Computed values

[DFT (PBE)] SiGe (Amm2), (010) surface, 9.9 Å film, hydrogen-capped: ionisation energy = 4.48 eV
[DFT (PBE)] PdNiGeSi (Pmn21, orthorhombic): cell volume per atom = 14.5 Å³/atom
[HSE06 hybrid DFT] MgZnSe2 (P3m1, trigonal), (11-20) surface, 8.2 Å thick layer: ionisation energy = 6.69 eV
[DFT (PBEsol)] CsKCd2Cl6 (Fm-3m, cubic): Debye temperature from elastic wave velocities = 225.2 K
[PET-OMat-S (machine-learned potential)] Si2GeSn (R3m, rhombohedral), P substitutional on Si (next to 1 Ge and 3 Sn), sublattice concentration 1/14: substitution energy E_sub = -0.25 eV
[WC] ZrCo6Si5Ge (P6mm, hexagonal): cell volume per atom = 12.0 Å³/atom
[SCAN] Al4AsSb3 (R3m, rhombohedral), (11-20) surface, 10.7 Å thick layer: ionisation energy = 5.14 eV
[DFT-LDA] RuPtAl2 (Fm-3m, cubic), Ga substitutional on Al, Ga doping level: 25%: density of states N(E) averaged over approximately EF ± 0.4 eV = 0.383 states/eV per atom
[PBE+D3] Mg3Cd3SeTe5 (P3m1), neutral Cd vacancy (site 2 of 3), 36-atom cell: net spin magnetization integrated over the cell = 0.001 μ_B, maximum spin magnetic moment on a single atom = 0.000 μ_B
[SevenNet-l3i5 (machine-learned potential)] B2PN (P-4m2, tetragonal) (remark: doubtful: it relaxed to a cell whose proportions differ from the given one's by over 8%): Hill shear modulus = 155.7 GPa, polycrystalline Young's modulus (Hill) = 387.5 GPa, C11 = 402.4 GPa, C12 = 113.4 GPa, C13 = 190.7 GPa, C33 = 529.0 GPa
[r2SCAN meta-GGA] GaAl2Sb3 (P3m1, trigonal): unit cell dimension a = 4.362 Å, c = 10.68 Å
[DFT (PBEsol)] CoAl2O4 (Fd-3m), neutral Al vacancy, 28-atom cell, from the pure elements (remark: doubtful): E_f = 7.45 eV
[DFT (PBE)] Ta4WC5 (I4/m), (100) surface, 10.6 Å film: γ_surf = 1.94 J/m²
[optB88-vdW] Rb2SiF6 (Fm-3m), (110) surface, 6.1 Å film (remark: doubtful: it includes the strain energy of another functional's geometry): γ_surf = 0.35 J/m²
[DFT (PBE)] Na3YCl6 (R-3), (11-20) surface, 14.1 Å film: ionisation energy = 6.99 eV
[r2SCAN meta-GGA] Hf4PtCd (C2/m, monoclinic), (1 0 0) surface, 5.8 Å thick layer: E_vac − EF = 3.89 eV
[r2SCAN meta-GGA] SiAs, sheet: ionisation energy = 5.74 eV
[revPBE] Al5P4As (I-4, tetragonal): calculated lowest direct band-gap energy E_dir = 2.040 eV
[PET-OMAD-S (machine-learned potential)] ZrScBC2 (Cmcm): Hill shear modulus = 86.98 GPa, polycrystalline Young's modulus (Hill) = 222.0 GPa, maximum zone-centre vibrational frequency of the computational cell = 1272 cm^-1, mixing energy relative to Sc2BC2 and Zr2BC2 in the I4/mmm structure = -10.35 meV per atom, Poisson's ratio from the Hill-averaged bulk and shear moduli = 0.276, longitudinal sound velocity vl (polycrystalline) = 7.559 km/s
[rigid-ion Morse (force field)] SnO2 (P42/nmc): cell volume per atom = 11.8 Å³/atom; vs observed: SnO2 (P42/mnm): volume 11.91 Å³/atom (diffraction)
[DFT (PBEsol)] Ti3Nb3Bi2 (R32), (10-10) surface, 6.5 Å film: mean distance to the closest neighbouring atom = 2.723 Å, film thickness measured between the outermost atomic centers = 5.031 Å, smallest interatomic separation = 2.600 Å
[HSE06@PBE] fluorite CdF2: calculated band gap = 5.09 eV; vs observed: band gap 8.0 eV (approximate)
[DFT (PBEsol)] GaAlO3 (R-3, rhombohedral): unit cell dimension a = 4.888 Å, c = 13.26 Å, calculated density = 5.253 g cm⁻³, mean distance to the closest neighbouring atom = 1.885 Å, smallest interatomic separation = 1.876 Å
[DFT-LDA] NbWSe4 (P-6m2, hexagonal), Ta substitutional on Nb, sublattice concentration 1/4: density of states N(E) averaged over approximately EF ± 0.4 eV = 0.394 states/eV per atom